{"formula": "Ni₆Sc₂Si", "case": "(100) film, slab thickness of about 8 Å, indexed in the ordered cell, Ni atoms nearest the surface replaced with Pt", "xc": "GAM", "work function [eV]": 4.36}
{"formula": "ZnAlSbTe", "sg": "R3m", "case": "(11-20) surface, 6.5 Å film", "xc": "DFT (PBEsol)", "electron affinity [eV]": 4.60}
{"formula": "Fe3Co2Pd4Ni3", "sg": "Pmm2", "case": "neutral Pd-on-Co antisite (next to 2 Co, 4 Fe and 6 Pd), 48-atom cell", "xc": "r²SCAN+rVV10", "density of states within about 0.4 eV of the Fermi level [states/eV per atom]": 0.566, "spin polarisation near the Fermi level [%]": -52.01, "net spin moment of the cell [μB]": 65.8, "largest spin moment on one atom [μB]": 3.389}
{"formula": "ordered Cd₀.₅Hg₀.₅S₀.₂₅Se₀.₇₅", "sg": "No. 160", "case": "point defect P_Se (next to 3 Cd and 1 Hg), 1 out of 12", "xc": "PET-OMAD-S (machine-learned potential)", "substitution energy [eV]": 1.53}
{"formula": "Cu₄MgTi", "sg": "No. 216", "case": "point defect Zr_Ti, 1 out of 4", "xc": "HSE06 hybrid DFT", "density of states within about 0.4 eV of the Fermi level [states/eV per atom]": 0.436}
{"formula": "Pb₆S₂Se₃Te", "sg": "No. 164", "case": "point defect Vac_Se⁰ (site 1 of 2), supercell size: 48 atoms, reference: pure elements", "xc": "MACE-MPA-0 (machine-learned potential)", "formation energy [eV]": 1.83}
{"formula": "Au₂Pd₅Zn₂(001) slab", "sg": "No. 12", "case": "11.3-Å-thick slab", "xc": "vdW-DF3-opt1", "remark": "doubtful: it includes the strain energy of another functional's geometry", "surface energy [J/m²]": 1.66}
{"formula": "Y3PtIn3Sn2", "sg": "P-62m", "case": "(10-10) surface, 19.5 Å film", "xc": "HSE06 hybrid DFT", "remark": "doubtful: it includes the strain energy of another functional's geometry", "surface energy [J/m²]": 0.66}
{"formula": "BK₂NaP₂", "sg": "No. 12", "xc": "HSE06 hybrid DFT", "calculated band gap [eV]": 2.55}
{"formula": "CaGeO3 perovskite", "sg": "Pnma", "lab value": "volume 10.32 Å³/atom (diffraction)", "xc": "rigid-ion Morse (force field)", "volume [Å³ per atom]": 10.5}
{"formula": "HfOZr₂", "sg": "No. 52", "case": "point defect Vac_O⁰, cell size N_atoms = 32", "xc": "r2SCAN meta-GGA", "mean outward shift of the defect site's first shell of neighbours [Å]": 0.011, "largest shift of a host atom [Å]": 0.042}
{"formula": "ordered Si₀.₅Ge₀.₅", "sg": "No. 187", "case": "point defect Sn_Ge (site 1 of 3), 1 out of 24", "xc": "N12", "remark": "doubtful: it includes the strain energy of another functional's geometry", "substitution energy [eV]": 0.50}
{"formula": "Y3Ag3Si2Ge", "sg": "P-62m", "case": "(10-10) surface, 18.1 Å film", "xc": "MS-PBEl", "remark": "doubtful: it includes the strain energy of another functional's geometry", "surface energy [J/m²]": 1.47}
{"formula": "Sb₂SnTe₄", "sg": "No. 166", "case": "point defect I_Te (3-fold site), 1 out of 16", "xc": "PET-OMAD-S (machine-learned potential)", "remark": "doubtful: it includes the strain energy of another functional's geometry", "substitution energy [eV]": -0.11}
{"formula": "HgO₃V", "sg": "No. 2", "xc": "DFT-LDA", "remark": "doubtful: it includes the strain energy of another functional's geometry", "formation energy [eV per atom]": -1.95}
{"formula": "ordered GaTe₀.₅Se₀.₅", "sg": "No. 186", "case": "sheet, 3 monolayers", "xc": "HSE06+D3", "remark": "doubtful", "ionization energy [eV]": 5.96}